First-principles data

r2SCAN run on CaV2O6 (calcium vanadium oxide) (space group R-3, no. 148) finished: ρ_calc = 3.23 g/cm3, E_coh = 5.89 eV atom⁻¹
r2SCAN run on La4Ga6O15 (space group Ima2) finished: B0 = 130 GPa
the study of doping limits (r2SCAN, against HSE06's band edges) run on Li2BaGeTe4 (space group I-42m, no. 121) finished: depth of the n-type pinning level below the bottom of the conduction band = -0.26 eV
HSE06 run on NiZrW3O12 (space group R-3) (remark: the magnetic order is undecided) finished: magnetic moment = 0.12 μ_B/atom
r2SCAN run on Sr2AgP (strontium silver phosphide) (space group R-3m, no. 166) finished: ρ_calc = 3.95 g/cm3, signed distance to the hull of all other phases (positive above) = 121 meV atom⁻¹, E_coh = 3.23 eV atom⁻¹
PBEsol run on CsPt50 intermetallic (space group I4/m, no. 87) finished: modulus of rigidity = 55 GPa, E = 153 GPa
r2SCAN run on Sc3Al5O12 (scandium aluminum oxide) (space group Ia-3d, no. 230) finished: modulus of rigidity = 112 GPa, E = 282 GPa
r2SCAN run on HgTe2O5 (space group Pbcn) finished: magnetic moment = 0.00 μ_B/atom
r2SCAN run on pyrochlore Y2Ir2O7, neutral O vacancy finished: change in net spin moment caused by a single vacancy = 0.11 Bohr magnetons
r2SCAN run on La6Bi8O21 (lanthanum bismuth oxide) (space group C2/m, no. 12) finished: ρ_calc = 7.37 g/cm3, signed distance to the hull of all other phases (positive above) = 32 meV atom⁻¹, E_coh = 5.24 eV atom⁻¹
a hybrid's calculation of manganese's light (HSE06 ΔSCF on r2SCAN+U's structure, scaled to measurement) run on ZnGeO3 (space group C2/c, no. 15) finished: emission energy Eem of Mn²⁺ = 1.88 eV
r2SCAN+rVV10 run on CsY2CuSe4 (cesium yttrium copper selenide) (space group Cmcm, no. 63), (130) surface finished: surface energy = 0.51 J/m2